Computed values

* zinc-blende AlP in No. 216: optB88-vdW TO phonon at Γ 429 cm⁻¹; vs measured: zone-centre TO phonon 439 cm⁻¹ (sphalerite, 298 K)
* tetragonal CsAuCl3 perovskite in I4/mmm: PBE volume 33 Å³ per atom; vs measured: volume 30.49 Å³/atom (diffraction)
* CsSbSe2 in P21/c: r2SCAN lattice constant a 7.833 Å, lattice constant b 10.288 Å, lattice constant c 7.494 Å, cell angle β 102.21 degrees
* chalcopyrite-type ZnSnP2, crystal structure from r2SCAN with D4 dispersion: r2SCAN electronic permittivity 10.5; vs measured: electronic permittivity 8.08 (chalcopyrite, 300 K)
* L12 YbIn3: r2SCANh formation energy -0.5 eV per atom
* tetragonal LaC2 in No. 139: PBE volume 17 Å³ per atom; vs measured: volume 16.95 Å³/atom (diffraction)
* KCl: MS2 theoretical least direct gap 5.81 eV; vs measured: band gap 8.7 eV (rock salt, mostly low-temperature values)
* Pb3Bi(PO4)3 in Cc: rev-vdW-DF2 formation energy -2.0 eV per atom
* 1T-VSe2: HSEsol theoretical band gap 0.0 eV
* cristobalite-type BPO4: LDA volume 10 Å³ per atom; vs measured: volume 10.38 Å³/atom (diffraction)
* marcasite-type RuSb2: PBE0 lattice constant a 5.940 Å, lattice constant b 6.677 Å, lattice constant c 3.178 Å; vs measured: a = 5.951, b = 6.674, c = 3.179 Å (X-ray diffraction, on the paper's own axes)
* ferberite (FeWO4) in P2/c: r2SCAN+U lattice constant a 4.763 Å, lattice constant b 5.686 Å, lattice constant c 4.995 Å, cell angle β 90.16 degrees; vs measured: a = 4.742, b = 5.722, c = 4.971 Å (synchrotron powder XRD, on the paper's own axes)
* scheelite-type EuWO4: PBEsol+U (remark: of the electrons alone, at long wavelengths, on the crystal relaxed again in that) refractive index 1.98, birefringence 0.00295
* BeTe in No. 216: vdW-DF-cx formation energy -0.4 eV per atom
* rock-salt HfN in Fm-3m: OFR2 formation energy -1.9 eV per atom; vs measured: formation enthalpy -373.6 kJ/mol (298.15 K)
* rhombohedral CrBr3: r2SCAN+rVV10 (remark: the highest of several in any direction; with HSE06's ε∞) LO phonon at Γ 314 cm⁻¹